Computed values

r2SCAN+rVV10 run on Ta8W (I4/mmm) finished: magnetization M = 0.00 μ_B/atom
DFT (r2SCAN) run on Mo4Cr3 (I4/mmm), no spin finished: formation energy per atom = 0.20 eV per atom
DFT (r2SCAN) run on Ca4LaO(BO3)3 (Cm) finished: average volume per atom = 12.9 A^3/atom; vs experiment: volume 13.01 Å³/atom (diffraction)
r2SCANh run on BiI₅O₁₅Rb₂ (Aem2) finished: calculated minimum vertical gap between the valence and conduction bands = 4.27 eV, calculated band gap with SOC = 3.91 eV, calculated density = 5.20 g/cm^3, energy relative to the most stable decomposition products = -3 meV/atom